Crystal, Symmetry, Case, Method, Remark, Result, observed
NbRe2Se2Te4, "P3m1, #156", -, r2SCAN, -, magnetization M 0.27 Bohr magnetons per atom, -
Mn2CoGe, "F-43m, #216", at a pressure of 12 GPa, PBEsol, -, magnetization M 0.75 Bohr magnetons per atom, "Mn2CoGe (F-43m) at ambient pressure: saturation moment per atom = 0.7475 μB (polycrystal, 5 K, SQUID)"
In3AuAl3Ge2, P-62m, -1.2% biaxial strain in the (10-10) plane, MACE-MPA-0 (machine-learned potential), -, V/N 20.8 Å3/atom, -
ordered Cs1.5Rb0.5Se, "Ibam, #72", -, SevenNet-0+D3(BJ) (machine-learned potential), -, Hill shear modulus 4.87 GPa; Young's modulus E in the Hill approximation 13.09 GPa; highest phonon frequency at q = 0 for the cell used in the calculation 92.17 1/cm; total energy with respect to the P-4m2-ordered phase -3.219 meV atom⁻¹; Poisson's ratio νH in the Hill approximation 0.343; longitudinal sound velocity vl (polycrystalline) 2.340 km/s, -
Ag2Te2Se, "C2/m, #12", -1.5% isotropic strain within the (001) plane, PBEsol, -, theoretical band gap Eg 0.00 eV, -
AgVS2, "R3m, #160", -, PET-OMat-S (machine-learned potential), without LO-TO splitting, top zone-centre optical mode 430 1/cm, -
Pt3Ni4Cu, "I4/mmm, #139", at a pressure of 15 GPa, rVV10, doubtful, V/N 12.4 Å3/atom, -
Mg3Cu3As4, P-43m, -, r2SCAN, -, average DOS within approximately ±0.2 eV of the Fermi level 0.470 states/eV per atom, -
Li3TeS3F, R3m, -, SevenNet-l3i5 (machine-learned potential), -, incompressibility 18 GPa, -
C12H10P2Te2, "P1, #1", -, rVV10, -, distance from tellurium to the furthest atom in its first coordination sphere 2.145 angstrom, -
C6H8N2, P21/c, at 3 GPa, r2SCAN, -, theoretical Eg^dir 2.747 eV, -
InBN2, "R3m, #160", -, PET-OMAD-S (machine-learned potential), -, V/N 10.5 Å3/atom, -
MnSn2TaO8, "Imm2, #44", -, PBEsol, doubtful: the cell isn't fully relaxed, V/N 11.6 Å3/atom, -
FeCo4Pt6Zn, Pmm2, -, HSE06, doubtful: the cell isn't fully relaxed, average DOS within approximately ±0.4 eV of the Fermi level 0.252 states/eV per atom; electron spin polarization in an energy window around EF -22.78 %; maximum local spin moment 3.681 Bohr magnetons, -
ordered GaTe0.5Se0.5, "P3m1, #156", "P3m1-type order, 0% pairs of dissimilar atoms", MACE-MPA-0+D3(BJ) (machine-learned potential), -, V/N 26.9 Å3/atom, -
Zr4IrRh3As4, "P-43m, #215", -, r2SCAN, -, "theoretical density 8.578 g/cc; nearest-neighbor distance averaged over all atoms 2.633 angstrom; lattice parameter a 6.088 angstrom; ⟨dNN⟩ (Zr site, 4-fold coordination) 2.636 angstrom", -
Mg4Zn4S7Se, "P3m1, #156", -1.5% isotropic strain within the (10-10) plane, r2SCAN, -, E(ε) − E(0) 3.471 meV atom⁻¹; average in-plane stress (σxx + σyy)/2 (tensile > 0) -1.727 GPa, -
ScInS3, "P2/m, #10", -, HSE06, -, V/N 28.8 Å3/atom, -
CaRuAs, "P4/nmm, #129", -, optB88-vdW+U, -, average DOS within approximately ±0.2 eV of the Fermi level 0.791 states/eV per atom, -
B6PBi3Sb2, P3m1, +2.4% uniaxial strain along [1-100], HSE06, -, theoretical Eg^dir 0.386 eV; E(ε) − E(0) 6.360 meV atom⁻¹; uniaxial tensile stress (negative in compression) 4.847 GPa, -
Cr5Ga2C3, "R-3m, #166", at a pressure of 12 GPa, r2SCAN, -, V/N 10.0 Å3/atom, -
MgIn2AlSn2, "Ibam, #72", -, PET-OMat-S (machine-learned potential), without LO-TO splitting, top zone-centre optical mode 212 1/cm, -
Zn2Al, Immm, -, HSE06, -, average DOS within approximately ±0.2 eV of the Fermi level 0.263 states/eV per atom, -
MgWCo4Ga2, P4/mmm, -, MS0, -, magnetization M 0.41 Bohr magnetons per atom, -